DFT results

AgInTe2 in R3m by PET-OMAD-S (machine-learned potential) (remark: without LO-TO splitting) → highest zone-center phonon 185 cm-1 [measured: AgInTe2 (I-42d): highest zone-centre phonon = 168 cm⁻¹ (far-infrared reflectivity)]
Rb2TiCl4Br2 in I4/mmm, tetragonal, biaxially strained by +1.6% in the (001) plane by HSE06 (remark: without LO-TO splitting) → highest zone-center phonon 334 cm-1
ScCoFeGe2 in I-4m2, -1.5% biaxial strain in the (001) plane by PBEsol (remark: without LO-TO splitting) → highest zone-center phonon 350 cm-1
LiAgAl2Se4 in I-4, tetragonal by HSEsol (remark: without LO-TO splitting) → highest zone-center phonon 376 cm-1